compound & space group & system & method & remark & result & observed \\
\hline
TaMo2Si3C6 & P3m1 & - & DFT-LDA & - & calculated energy gap 0.0 eV & - \\
Zn₄ScAlO₇ & No. 194 & - & DFT (PBEsol) & - & volume per atom 11 Å³ per atom & - \\
B2 PdIn & - & +1.5% biaxial strain in the (111) plane & DFT (PBEsol) & - & N(E) within ~0.2 eV of EF 0.357 states/eV per atom; mean Fermi speed 9.815 10⁵ m/s; average in-plane normal stress (+ tensile, − compressive) 3.082 GPa & - \\
Sb₄Ta₂O₁₁ & No. 2 & - & r2SCAN meta-GGA & doubtful & conduction-band effective mass 1.12 m₀ & - \\
HfZrTi₂Pd₄Cu₄Zn₄ & No. 121 & - & PET-OMat-S (machine-learned potential) & - & lowest zone-centre optic mode frequency (negative when imaginary) -28.93 1/cm & - \\
CrPt₂ & No. 8 & - & DFT-LDA & doubtful: it includes the strain energy of another functional's geometry & formation enthalpy 0.0 eV/atom & - \\
LaPt₂Al₂ & No. 129 & - & r2SCAN+SOC & - & N(E) within ~0.2 eV of EF 0.671 states/eV per atom & - \\
Ru₃Ni₂ & No. 166 & - & DFT (PBEsol) & - & volume per atom 12 Å³ per atom & - \\
CsNa₂PSe₄ & No. 121 & - & AK13 & - & mean electronic dielectric constant ε∞ 3.327; mean long-wavelength refractive index 1.824; extraordinary minus ordinary refractive index 0.013 & - \\
PbSbAsO₆ & No. 149 & - & DFT (PBEsol) & - & harmonic mean of the directional hole effective masses 0.642 m₀; arithmetic mean of the Voigt and Reuss shear moduli 50.49 GPa; E_Hill 131.7 GPa; elastic constant C11 246.4 GPa; elastic constant C12 117.8 GPa & - \\
Cu₂CdSnSe₄ & No. 39 & - & DFT-LDA & doubtful: it includes the strain energy of another functional's geometry & total energy with respect to the I4̄-ordered phase 57.19 meV atom⁻¹ & - \\
InGaN2 & P-3m1 & - & AFQMC & - & energy of cohesion 3.819 eV/atom & - \\
ScHfZr₂N₄ & No. 10 & - & DFT (PBEsol) & - & formation enthalpy -2.0 eV/atom & - \\
In₃Al₄As₆Sb & No. 44 & on the lattice of Ga3Al4As6Sb & DFT (PBEsol) & - & calculated lowest direct band-gap energy E_dir 0.627 eV & - \\
Cs₂NaLi₂Br₅ & No. 1 & +3% uniaxial strain along [100] & DFT (PBEsol) & - & volume per atom 33 Å³ per atom & - \\
NbNi₂ & No. 71 & +2.4% shear strain between [001] and [100] & r2SCAN meta-GGA & - & calculated energy gap 0.0 eV & - \\
Ag₂Au₂Sn & No. 156 & on the lattice of In2Au2Sn & r2SCAN meta-GGA & - & mean nearest-neighbour distance 2.843 Å; average distance from the Ag site to its first coordination shell 2.969 Å & - \\
inverse spinel Mg₂TiO₄ & No. 74 & +3% biaxial strain in the (001) plane & DFT (PBEsol) & - & volume per atom 11 Å³ per atom & - \\
Pb₃HgSSe₃ & No. 6 & - & HSE06 hybrid DFT & - & density 6.734 g/cc; mean nearest-neighbour distance 2.773 Å; lattice parameter along the a axis 6.309 Å; b-axis length 4.523 Å; cell length c 9.430 Å; β (conventional cell) 90.22 deg & - \\
V₂CrRh₅ & No. 38 & Amm2 order with 100% unlike pairs & r2SCAN+rVV10 & not the ground state & N(E) within ~0.4 eV of EF 0.754 states/eV per atom; electron spin polarization in an energy window around EF -5.72 %; largest local magnetic moment (spin contribution) 2.756 μB & - \\
beta-BeO & - & +1% biaxial strain in the (100) plane & HSE06 hybrid DFT & - & conduction-band effective mass 0.57 m₀ & - \\
Cu3NiTe4 & P-43m & - & DFT-LDA & - & formation enthalpy 0.0 eV/atom & - \\
Zr₆CuSn & No. 200 & +2% uniaxial strain along [111] & SevenNet-l3i5 (machine-learned potential) & - & strain-induced change in total energy 1.168 meV atom⁻¹; uniaxial stress σ (positive in tension) 0.897 GPa & - \\
CoPt₂Pd₅ & No. 139 & spins alternating (001) planes & r2SCAN meta-GGA & - & volume per atom 15 Å³ per atom & - \\
YRu₃AlSn & No. 191 & - & LDA (VWN) & - & N(E) within ~0.4 eV of EF 1.116 states/eV per atom & - \\
Ru₄ZnGa₅ & No. 123 & - & HSE06 hybrid DFT & doubtful: it includes the strain energy of another functional's geometry & formation enthalpy -0.4 eV/atom & - \\
MnOBr & No. 59 & - & DFT-LDA & - & net magnetization 1.3 μB per atom & - \\
Pb₃HgTe₄ & No. 15 & P1 order with 42% unlike pairs & r2SCAN meta-GGA & - & calculated energy gap 0.4 eV & - \\
BiO₂ & No. 15 & -1.5% biaxial strain in the (100) plane & DFT (PBEsol) & - & volume per atom 14 Å³ per atom & unstrained BiO2 (C2/c): volume 13.98 Å³/atom (diffraction) \\
Sc₅In₂N₇ & No. 12 & C2/m order with 33% unlike pairs & PET-OMAD-S (machine-learned potential) & - & formation enthalpy -1.4 eV/atom & - \\
Fr2TiH6 & P-3m1 & - & DFT (PBEsol) & without LO-TO splitting & maximum zone-center phonon frequency (no LO-TO splitting) 1520 1/cm & - \\
BaVMnP2 & I-4m2 & - & r2SCAN meta-GGA & doubtful & N(E) within ~0.4 eV of EF 0.335 states/eV per atom; electron spin polarization in an energy window around EF -72.72 %; largest local magnetic moment (spin contribution) 3.671 μB & - \\